DFT results

LDA predicts that C54 TiSi2 (Fddd) (ε_[010] = +1%, uniaxial) has a volume of 13.7 Å³ per atom. In the lab, unstrained TiSi2 (Fddd) shows a volume of 14.14 Å³/atom (diffraction).
r²SCAN predicts that Sn3Gd (P4/mmm) has a volume of 26.0 Å³ per atom. Experimentally, Sn3Gd (Pm-3m) has a volume of 25.46 Å³/atom (diffraction).
PBE+U predicts that Ge2V3O8 (P2_1/c) has a volume of 12.1 Å³ per atom.
PET-OMat-S+D3(BJ) (machine-learned potential) gives BiNbBr8 (C2/m) a volume of 32.5 Å³ per atom.
CHGNet 0.3.0 (machine-learned potential) gives CoTiSi (Pnma) a volume of 13.1 Å³ per atom.
MACE-MPA-0+D3(BJ) (machine-learned potential) predicts that GaAl2P2As (P3m1) has a volume of 21.0 Å³ per atom.
r²SCAN predicts that In2AlP3 (I-4m2) has a volume of 23.8 Å³ per atom.
PET-MAD-S 1.6 (machine-learned potential) predicts that CoNiSi4 (R-3m) has a volume of 12.6 Å³ per atom.
PBEsol gives Al3Ga3As5Sb (P3m1) ((0001) in-plane biaxial strain of -1%) a volume of 23.4 Å³ per atom.
PBE predicts that Ca3SiGe5 (R3) ((0001) in-plane biaxial strain of -0.8%) has a volume of 23.2 Å³ per atom.
MACE-MPA-0 (machine-learned potential) predicts that Ni3CoTi4Si4 (Pm) ((001) in-plane biaxial strain of +1%) has a volume of 13.4 Å³ per atom.
PBE gives Bi4NO4Br (C2/m) a volume of 19.8 Å³ per atom.
MACE-MPA-0 (machine-learned potential) gives Ti2CO (R-3m) a volume of 10.1 Å³ per atom.
PBE gives CaKCO3F (P-6m2) a volume of 14.8 Å³ per atom. In experiments on it, the volume is 14.34 Å³/atom (295 K, diffraction).
vdW-DF-cx gives α-PbF2 (Pnma) a volume of 16.0 Å³ per atom. Experimentally, it has a volume of 15.91 Å³/atom (diffraction).
PBE gives ordered FeGe0.5Si0.5 (P2_1) (under 4.5 GPa pressure) a volume of 11.6 Å³ per atom.